Simulation summary

Within r2SCAN meta-GGA, Zn3NaRbO4 [Cm, monoclinic] is found to have a mean atomic volume of 14 Å³ per atom.
Within r2SCAN meta-GGA, LiBC2 [Cmcm, orthorhombic] is found to have a heat of formation of -0.3 eV/atom.
GaLuTe2 [Fd-3m, cubic] was studied in a learned potential, Reuss's bound at 300 K, on a structure that the potential relaxed and DFT didn't, where its MLIP-predicted bulk modulus (Reuss average) at 300 K equals 37.8 GPa.
Within r2SCAN, of the electrons alone, at long wavelengths, ordered K0.5Li0.5BeF3 [I-42d, tetragonal] is found to have a birefringence magnitude of 0.005 and a n of 1.343.
Sn2LiSe3 [P-3m1, trigonal] was studied in r2SCAN+rVV10, where its magnetic moment per atom equals 0.0 μB/atom.
Within r2SCAN meta-GGA, SnGaLiSe4 [I-4, tetragonal] is found to have an electronic part of the relative permittivity at the r²SCAN level of 6.26.
Within r2SCAN meta-GGA, Pd7Be [R3] is found to have a root mean square Fermi velocity of 1.41 10⁵ m/s.
SnLa3BaSe3 [Pm-3m, cubic] was studied in r2SCAN+rVV10, where its mean atomic volume equals 32 Å³ per atom.
RhBaH8 [Fm-3m, cubic] was studied in r2SCAN meta-GGA, where its calculated band gap E_g equals 0.0 eV.
Within a calculation of effective masses (r2SCAN on HSE06+D3's structure, without spin-orbit coupling), CdGeSb2Br4 [P3m1, trigonal] (remark: or more) is found to have a largest principal effective mass of holes of 50 m_e.
Within PBEsol, from the optical spectrum, Sn4PbBa [P6/mmm, hexagonal] (wavelength: 800, thickness: 10) is found to have a ħω_p (Drude) of 6.06 eV.
antimony selenoiodide (SbSeI) [P3m1, trigonal] was studied in DD-r2SCANH with spin-orbit coupling, where its E_g^dir − E_g (DD-r2SCANH) equals 0.03 eV.
silver antimony selenide (AgSbSe2) [R-3m, rhombohedral] was studied in HSE06 hybrid DFT, where its mean atomic volume equals 24 Å³ per atom.
Within HSE06 hybrid DFT, RbAgSe4 [P212121] is found to have a calculated E_g (direct) of 1.95 eV. In the lab, it shows a band gap of 1.58 eV (optical diffuse reflectance).
SnNaAs [P63mc, hexagonal] was studied in r2SCAN+rVV10, where its electron density-of-states effective mass equals 0.90 m_e, its electron effective mass in the lightest direction equals 0.25 m_e, its heaviest principal electron mass equals 0.36 m_e, its energy separation to the next conduction band at the CBM equals 1.11 eV, its valence-band DOS effective mass equals 3.31 m_e and its minimum eigenvalue of the hole effective-mass tensor equals 0.17 m_e.
SrS5O16 [P1, triclinic] was studied in r2SCAN+rVV10, where its ε(0) equals 6.
Within r2SCAN+rVV10, ZnGaSbTe [R3m] is found to have a heat of formation of -0.2 eV/atom.
PbGaO4B [Pnma, orthorhombic] was studied in HSE06 hybrid DFT, where its calculated E_g (direct) equals 4.45 eV and its calculated E_g (with SOC) equals 4.16 eV.
Within r2SCAN+rVV10, KBCN [Cc, monoclinic] is found to have a calculated band gap E_g of 0.3 eV.
Y2Zr2TcH6 [I4/mmm] was studied in r2SCAN meta-GGA, where its magnetic moment per atom equals 0.0 μB/atom.
Pt3Pa2SrP3 [P-6m2, hexagonal] (wavelength: 633, thickness: 10) was studied in r2SCAN meta-GGA, where its minimum plasma energy over polarizations equals 1.34 eV, its reflectivity R(λ = 633 nm) equals 48 %, its −ε_1/ε_2 at 633 nm equals 0.00, its lightness L* equals 71, its redness (a*) equals 6 and its color coordinate b* equals 2.
Within r2SCAN+D4, Sb(SeO3)F [P21/m] is found to have a calculated band gap E_g of 4.0 eV.
Within r2SCAN+rVV10, Pb2SnBr6 [C2/m] is found to have a lowest optical phonon frequency at Γ of 28 cm⁻¹, an ω_max(Γ) with LO–TO splitting of 157 cm⁻¹ and a mean infrared-active phonon frequency of 40 cm⁻¹.
B8 aluminium phosphide was studied in r2SCAN meta-GGA, where its magnetic moment per atom equals 0.0 μB/atom.
MoPtTe [P4/nmm, tetragonal] was studied in r2SCAN+rVV10, where its magnetic moment per atom equals 0.0 μB/atom.
Within r2SCAN meta-GGA, Co3Y3Si7 [Amm2, orthorhombic] is found to have a mean atomic volume of 16 Å³ per atom.
Within anisotropic Eliashberg theory in PBEsol, SnSr [Cmcm, orthorhombic] is found to have a critical temperature within the anisotropic Migdal–Eliashberg formalism of 0.0 K.
ZnBaH4 [F-43m, cubic] was studied in r2SCAN, static, by perturbation theory, where its powder-averaged static SHG coefficient equals 1.79 pm/V and its maximum static SHG coefficient for parallel polarizations equals 2.44 pm/V.
Within r2SCAN+rVV10, UCa3As4 [I4/mmm, tetragonal] is found to have a ρ_calc of 5.43 g/cc and a cohesive energy per atom of 4.31 eV/atom.
Fe8Zr3Li [P-4m2, tetragonal] was studied in r2SCAN meta-GGA, where its maximum local magnetic moment equals 2.51 Bohr magnetons, its spontaneous magnetization equals 0.98 T, its absolute value of the spin polarization at E_F equals 49 % and its ferromagnetic stabilization energy relative to the lowest competing magnetic order equals 99 meV per magnetic atom.
TlNa7Se2 [I4/mmm, tetragonal] was studied in r2SCAN+rVV10, where its mean atomic volume equals 27 Å³ per atom.
Within r2SCAN meta-GGA, ZnPt2Ta [I4/mmm, tetragonal] is found to have a calculated band gap E_g of 0.0 eV.